{"compound": "NbO2", "space_group": "Fmm2", "method": "SCAN+rVV10", "density of states within about 0.2 eV of the Fermi energy [states/eV per atom]": 0.463, "average Fermi velocity [10⁵ m/s]": 2.879}
{"compound": "CsRbPdSi2", "space_group": "P3m1", "method": "r²SCAN", "effective mass of electrons [m_0]": 0.36}
{"compound": "Cr3AgO8", "space_group": "C2/m", "method": "GGA-PBEsol", "formation energy [eV per atom]": -1.65}
{"compound": "TiVB6", "space_group": "Cm", "method": "HSE", "formation energy [eV per atom]": -0.58}
{"compound": "TaMnNi5Rh", "space_group": "Pmmm", "system": "[010] axis strained by +1.6%, remaining dimensions unchanged", "method": "DFT-LDA", "magnetization M [μB per atom]": 0.50}
{"compound": "Br3F", "space_group": "Cmc21", "method": "v2-sregTM", "remark": "doubtful", "effective mass of electrons [m_0]": 1.00}
{"compound": "CoSi2", "space_group": "Pnnm", "method": "r²SCAN", "V/N [Å³ per atom]": 13.1, "experiment": "CoSi2 (Fm-3m): volume = 12.87 Å³/atom (diffraction)"}
{"compound": "Y8Te3", "space_group": "R-3m", "system": "using the Y8Se3 cell parameters", "method": "GGA-PBEsol", "density of states within about 0.4 eV of the Fermi energy [states/eV per atom]": 1.006}
{"compound": "Na2ThSb2", "space_group": "P-3m1", "system": "+1.5% shear strain between [1-100] and [11-20]", "method": "GGA-PBEsol", "remark": "doubtful", "hole conductivity effective mass (directional harmonic mean) [m_0]": 0.385}
{"compound": "ordered Ba0.5Sr0.5PbZnN2", "space_group": "Amm2", "method": "r²SCAN", "density [g/cm³]": 6.925, "average nearest-neighbor distance ⟨dNN⟩ [angstrom]": 2.014, "cell parameter a [angstrom]": 5.727, "unit cell dimension b [angstrom]": 5.728, "c-axis lattice parameter [angstrom]": 12.08, "average distance from the Pb site to its first coordination shell [angstrom]": 2.665}
{"compound": "ordered Ba0.5Sr0.5GeSe2", "space_group": "P2/m", "system": "using the BaSrSn2Se4 cell parameters", "method": "GGA-PBEsol", "elastic Debye temperature θD [K]": 239.1}
{"compound": "Sr2FeWO6", "space_group": "Fm-3m", "system": "spins ferromagnetic", "method": "GGA-PBEsol", "remark": "doubtful", "magnetization M [μB per atom]": 0.15}